DFT results

Within WC, trigonal Mg₃O₂Se [P-3m1] is found to have a bulk modulus of 107 GPa. triclinic SnGeSi₂O₈ [P1] (+2.4% biaxial strain in the (001) plane) was studied in HSE06@PBE, where its theoretical band gap equals 5.05 eV. periclase (MgO) (+1.2% biaxial strain in the (001) plane) was studied in DFT-PBE, where its theoretical lowest direct bandgap equals 4.322 eV. In experiments on unstrained MgO (rock salt, Fm-3m), the band gap is 7.7 eV. Within DFT (LDA), tetragonal Co₂LaAs₂ [I4/mmm] (+1.5% biaxial strain in the (001) plane) is found to have a volume per atom of 16.5 A^3/atom. As measured, unstrained Co2LaAs2 (I4/mmm) has a volume of 17.21 Å³/atom (298 K, diffraction). zinc-blende InP [F-43m] (+3.6% shear strain between [110] and [001]) was studied in GW (G0W0 from PBE), where its theoretical band gap equals 1.06 eV. Experiment gives unstrained InP (zincblende, F-43m) a band gap of 1.34 eV (300 K, direct). Sb [Pm-3m] was studied in DFT (r2SCAN), where its volume per atom equals 29.4 A^3/atom. Experimentally, it has a volume of 31.55 Å³/atom (diffraction). Within DFT (LDA), monoclinic TaZrAlC₃ [C2/c] is found to have a theoretical band gap of 0.00 eV. tetragonal TiO₂ [P4₂/nmc] (at 10 GPa) was studied in PET-MAD-S 1.6 (machine-learned potential), where its volume per atom equals 9.3 A^3/atom. As measured, TiO2 (P42/mnm) at ambient pressure has a volume of 10.41 Å³/atom (diffraction).